DFT results

Within revPBE, orthorhombic ordered LiCl<sub>0.75</sub>Br<sub>0.25</sub> (Cmmm) (-1% uniaxial strain parallel to [100]) is found to have a calculated direct band gap of 5.425 eV.

tetragonal SnSi<sub>5</sub> (I-4m2) (in the unit cell of GeSi<sub>5</sub>) was studied in GGA-PBEsol (remark: doubtful: differences from other cells or methods may come from unequal k-meshes, smearings or other settings; without LO-TO splitting), where its highest Γ-point phonon frequency equals 521 cm^-1.

TaSbI (P3m1) was studied in PBE+D3(BJ), where its a-axis lattice constant equals 3.648 angstrom, its c-axis length equals 6.696 angstrom, its theoretical density equals 9.247 g/cc and its mean distance to the closest neighbouring atom equals 2.806 angstrom.

B2 MnV was studied in GGA-PBE, where its density of states within about 0.2 eV of the Fermi energy equals 0.377 states/eV per atom and its avg. Fermi velocity v<sub>F</sub> equals 4.761 10⁵ m/s.

Within GGA-PBE, In6PAs4Sb (P3m1) is found to have a formation energy per atom of -0.20 eV/atom.

Within AM05, orthorhombic ScTaPt<sub>2</sub> (Amm2) (remark: doubtful: it includes the strain energy of another functional's geometry) is found to have a formation energy per atom of -0.84 eV/atom.

Within GGA-PBE, trigonal Nb<sub>4</sub>CNS<sub>2</sub> (P-3m1) (sheared by +1.2% between the [1-100] and [0001] axes) is found to have a mean distance to the closest neighbouring atom of 2.299 angstrom, a shortest bond length from S to its first coordination sphere of 2.615 angstrom and a maximum distance from S to its first-shell neighbors of 2.645 angstrom.

Within MACE-MPA-0 (machine-learned potential), orthorhombic La<sub>2</sub>AuAs<sub>3</sub>Si<sub>3</sub> (Amm2) (P = 1 GPa) is found to have a volume of 21.8 A^3/atom.

hexagonal AlB<sub>5</sub>N<sub>6</sub> (P-6m2) (P = 0.5 GPa) was studied in r²SCAN+D3(BJ), where its calculated direct band gap equals 4.298 eV.

beta-Si<sub>3</sub>N<sub>4</sub> was studied in vdW-DF-cx, where its volume equals 10.6 A^3/atom. In the lab, it shows a volume of 10.40 Å³/atom (295 K, diffraction).

delafossite CuAlO<sub>2</sub> (R-3m) was studied in GGA-PBE, where its formation energy per atom equals -2.08 eV/atom.

Within GGA-PBEsol, rhombohedral ScYAl<sub>2</sub>O<sub>6</sub> (R32) is found to have a directional harmonic mean hole mass ⟨1/m<sub>h</sub>*⟩⁻¹ of 0.924 m0.

monoclinic Ni<sub>3</sub>Sn<sub>4</sub> (C2/m) (+0.5% isotropic strain within the (001) plane) was studied in GGA-PBEsol, where its maximum distance from Ni to its first-shell neighbors equals 2.738 angstrom and its strain component in the direction normal to (001) equals -0.434 %.

trigonal Hf<sub>3</sub>VC<sub>2</sub>N<sub>2</sub> (P3m1) was studied in PET-OMAD-S (machine-learned potential), where its Voigt–Reuss–Hill shear modulus equals 104.8 GPa, its VRH-averaged elastic modulus E equals 273.9 GPa, its elastic stiffness constant C<sub>11</sub> equals 420.1 GPa, its elastic stiffness constant C<sub>12</sub> equals 134.4 GPa, its elastic stiffness constant C<sub>13</sub> equals 99.27 GPa and its elastic stiffness constant C<sub>33</sub> equals 638.8 GPa.

Within HSE06 hybrid DFT, Sn3Si3N8 (P-6) is found to have a calculated band gap of 2.80 eV.

Within GGA-PBE, BaPbHf2O6 (Pmm2) (+0.8% uniaxial strain along [001]) is found to have a strain energy of 0.528 meV per atom and a uniaxial stress σ (positive in tension) of 1.433 GPa.